gallium aluminum phosphide (GaAl₂P₃) [P3m1, No. 156]; PET-OMAD-S (machine-learned potential); average lattice thermal conductivity at 300 K: 43.08 W/(m·K); κ_lat ⊥ c at 300 K: 48.15 W/(m·K); c-axis lattice thermal conductivity at 300 K: 32.96 W/(m·K); direction-averaged lattice contribution to the thermal conductivity at 300 K with every element isotopically pure: 44.03 W/(m·K)
matlockite-type BaFI [P4/nmm, No. 129]; r2SCAN (remark: doubtful); mh* (harmonic average over directions): 1.012 m₀
scandium carbide (Sc₂C) [P3̄m1, No. 164]; r2SCAN; DOS within ~0.2 eV of EF: 0.761 states/eV per atom; avg. Fermi velocity vF: 2.226 10⁵ m/s; polarization-averaged intraband plasma energy: 2.583 eV; basal-plane Drude plasma energy ħω_p: 2.920 eV; Drude plasma energy ħω_p along the c axis: 1.722 eV; orientation-averaged ρλ product: 18.91 10⁻¹⁶ Ω m²
zinc-blende ZnS; PBE; cell volume per atom: 20.2 A^3/atom [experiment: volume = 20.51 Å³/atom (diffraction)]
aluminum tantalum carbide (AlTaC₂) [R3̄m, No. 166]; PBEsol; orientation-averaged ρλ product: 16.05 10⁻¹⁶ Ω m²; basal-plane ρλ: 15.28 10⁻¹⁶ Ω m²; ρλ along the c-axis: 17.83 10⁻¹⁶ Ω m²; isotropic Poisson ratio (VRH): 0.260; longitudinal acoustic velocity (polycrystalline average): 7.024 km s⁻¹; isotropic aggregate VS: 4.002 km s⁻¹
barium nitride (Ba₂N) [R3̄m, No. 166], at 0.5 GPa; r2SCAN; a: 3.987 Å; c lattice constant: 22.70 Å; calculated density: 4.601 g/cm³; average distance from each atom to its closest neighbor: 2.742 Å; shortest bond length from N to its first coordination sphere: 2.742 Å; longest center-to-vertex distance in the N coordination polyhedron: 2.742 Å [experiment: Ba2N (R-3m) at ambient pressure: a = 4.029, c = 22.425 Å (293 K, diffraction)]
NaCl-type RbBr, at 1.5 GPa; PBE; isotropic Poisson ratio (VRH): 0.327 [experiment: RbBr (rock salt, Fm-3m) at ambient pressure: Poisson's ratio = 0.301 (single crystal, 300 K, Hill average of measured single-crystal constants, ultrasonic pulse)]
BaH2 [Fm-3m]; PBEsol; computed Eg (direct): 1.749 eV
HfWSi [P3m1]; PET-MAD-S 1.6 (machine-learned potential); cell volume per atom: 17.7 A^3/atom
lead zinc telluride (Pb₂ZnTe₃) [P3̄m1, No. 164]; PET-OMAD-S (machine-learned potential); stiffness matrix element C44: 20.58 GPa; isotropic Poisson ratio (VRH): 0.376; longitudinal acoustic velocity (polycrystalline average): 2.752 km s⁻¹; isotropic aggregate VS: 1.228 km s⁻¹; Debye temperature from elastic constants: 133.6 K
B2 RuAl [Pm-3m]; RPBE; DOS within ~0.2 eV of EF: 0.833 states/eV per atom; avg. Fermi velocity vF: 5.342 10⁵ m/s; polarization-averaged intraband plasma energy: 7.590 eV; orientation-averaged ρλ product: 5.677 10⁻¹⁶ Ω m²
intermetallic AuGa₂ [Fm3̄m, No. 225], +3% uniaxial strain along [001]; r2SCAN; cell volume per atom: 19.0 A^3/atom [experiment: unstrained AuGa2 (Fm-3m): volume = 18.57 Å³/atom (diffraction)]
ordered Ga₀.₅Al₀.₅N [P4/mmm, No. 123]; LDA; E_form: -0.95 eV/atom
CaAl2Si2-type BaCd2As2 [P-3m1]; PBEsol; a: 4.503 Å; c lattice constant: 7.607 Å; calculated density: 6.364 g/cm³; average distance from each atom to its closest neighbor: 2.838 Å [experiment: a = 4.516 Å (powder, Guinier X-ray diffraction)]
purple plague (AuAl₂); PET-OMAD-S (machine-learned potential); cell volume per atom: 18.0 A^3/atom [experiment: volume = 18.00 Å³/atom (diffraction)]
rock-salt BaSe [Fm-3m]; PBEsol; a: 6.558 Å; calculated density: 5.094 g/cm³; average distance from each atom to its closest neighbor: 3.279 Å; shortest bond length from Ba to its first coordination sphere: 3.279 Å; longest center-to-vertex distance in the Ba coordination polyhedron: 3.279 Å [experiment: a = 6.62 Å (rock-salt), density = 5.02 g/cm³ (cubic, 298 K)]